DFT results

Formula	Symmetry	System	experiment	Functional	Remark	Calculated band gap [eV]
aluminium	#166	-	Al (phase not stated): band gap = 0 eV (a metal, no gap)	r2SCAN+SOC	-	0.00
Y₂LuScS₆	#12	-	-	hybrid DFT (HSE06)	-	1.40
Cd₂Hg₂Te₃S	#1	uniaxial [001] strain of -2%	-	DFT (PBEsol)	doubtful: it relaxed to a cell whose proportions differ from the given one's by over 8%	0.00
C₁₂H₁₄N₂O₂S₄	#14	-	-	DSH+SOC	-	3.47
TaNbAsP	#8	sheared by +3% between the [100] and [010] axes	-	DFT (r2SCAN)	-	0.00
In3Al2P5	R3m	-	In3Al2P5 (alloy, P63mc): band gap = 2.23 eV (nanostructure, 300 K, photoluminescence)	DD-r2SCANH	-	2.06
TaNb₂Cr₂N₅	#44	under 5 GPa	-	r2SCAN+rVV10	-	0.00
orthorhombic calcium zirconium trioxide	-	(010) biaxial strain, ε = +0.8%	-	hybrid DFT (HSE06)	-	5.62
Cd₂GeSe₄	#5	-	-	PBEsol+D3(BJ)	-	0.95
Na2Al2As3	P21/c	+2.4% biaxial strain in the (010) plane	-	DFT (LDA)	-	1.09
TaNbSe	#107	-	-	rVV10	-	0.00
C16H10ZnN4O2	P-1	-1.2% uniaxial strain along [100]	-	RS-DDH	-	4.57
PdPt₄Ni₃	#139	biaxially strained by +1.5% in the (110) plane, cell otherwise fixed	-	hybrid DFT (HSE06)	-	0.00
cadmium(II) selenide	#217	at the lattice parameters of HgSe	unstrained CdSe (P63mc): band gap = 1.8 eV (295 K)	DFT (r2SCAN)	-	1.39
CuAlOSe	#129	-	-	HSE03	-	0.00
Sc₂BiSbO₈	#65	-	-	DFT (PBEsol)	doubtful: two programs disagree under PBEsol	0.48